First-principles data

formula & space group & case & functional & V/N [Å³/atom] & observed \\
\hline
Co2GeS2Se & P21 & -1.2% (010) biaxial strain & PBEsol & 13.8 & - \\
AlAgCoAs & Pm & -1.5% (001) biaxial strain & PET-OMat-S (machine-learned potential) & 15.5 & - \\
HgPbSSe & P4/mmm & - & PBEsol & 24.2 & - \\
AlGaCu3Ce & P2/m & +2.4% (010) biaxial strain & LDA & 15.7 & - \\
AlGaNP & Pmc21 & - & PBEsol & 15.0 & - \\
TiCuKN2 & P-4m2 & - & PET-MAD-S 1.6 (machine-learned potential) & 16.0 & - \\
SnSSe & R3m & - & PBE & 26.7 & - \\
TiZr2HfO8 & Pm & -0.5% (010) biaxial strain & PBE & 11.4 & - \\
GaAgOTe & R3m & - & PBEsol & 18.7 & - \\
HfZrPb2O6 & Fm-3m & - & r2SCAN & 14.3 & - \\
hexagonal tungsten monocarbide & - & - & PBE & 10.5 & volume = 10.32 Å³/atom (diffraction) \\
ordered W0.5Mo0.5N & P3m1 & +0.75% (11-20) biaxial strain & PBE & 12.0 & - \\
H2CdO2 & Cm & -1% uniaxial strain along [100] & PET-OMAD-S (machine-learned potential) & 9.8 & unstrained H2CdO2 (Cm): volume = 9.85 Å³/atom (diffraction) \\
tausonite (strontium titanium trioxide) & - & -2% (111) biaxial strain & PET-OMAD-S (machine-learned potential) & 11.5 & unstrained SrTiO3 (Pm-3m): volume = 11.91 Å³/atom (diffraction) \\
Hf2GeSiO8 & C2/m & - & SevenNet-0 (machine-learned potential) & 10.7 & - \\
CoRhRuTa & Pmmm & pressure: 2.5 GPa & PET-OMat-S (machine-learned potential) & 13.8 & - \\
CdZnAl4O8 & F-43m & - & RPBE & 10.6 & - \\
ordered Ge0.5Si0.5O2 & P-3m1 & pressure: 2 GPa & MACE-MPA-0+D3(BJ) (machine-learned potential) & 18.8 & - \\
AgNaO & I4/mmm & relaxed from I-4m2 & MACE-MPA-0 (machine-learned potential) & 18.3 & volume = 17.43 Å³/atom (diffraction) \\
h-boron nitride & P63/mmc & -2% [11-20] uniaxial strain & rev-vdW-DF2 & 8.8 & unstrained BN (P63/mmc): volume = 9.04 Å³/atom (diffraction) \\
TiWRu2 & P4/mmm & - & PBEsol & 14.3 & - \\
CdZnO2 & P3m1 & - & SCAN & 13.9 & - \\
GeScGaSe4 & I-4m2 & - & PET-OMat-S (machine-learned potential) & 23.3 & - \\
WNbGe2Si2 & Cm & -1% (001) biaxial strain & PBEsol & 14.5 & - \\
PtMgSr3O6 & R-3c & -0.8% [1-100] uniaxial strain & PET-MAD-S 1.6 (machine-learned potential) & 13.5 & unstrained PtMgSr3O6 (R-3c): volume = 13.56 Å³/atom (293 K, diffraction) \\
AlRh4Zr2Sb & R-3m & - & r2SCAN & 16.5 & - \\
platinum disulphide (PtS2) & P-3m1 & -0.8% [1-100] uniaxial strain & PBE+D3(BJ) & 17.2 & unstrained PtS2 (P-3m1): volume = 18.26 Å³/atom (diffraction) \\
MnTi2SnO6 & R3 & - & PBEsol & 11.6 & - \\
Mo4InSe8 & F-43m & -1.5% uniaxial strain along [110] & PET-OMat-S (machine-learned potential) & 21.6 & - \\
NiPtO4 & C2/m & -1% (100) biaxial strain & rev-vdW-DF2 & 10.9 & - \\
SnAlNiMn & F-43m & - & PBE & 15.7 & - \\
ordered GaP0.75Sb0.25 & Amm2 & - & GFN1-xTB (tight binding) & 23.9 & - \\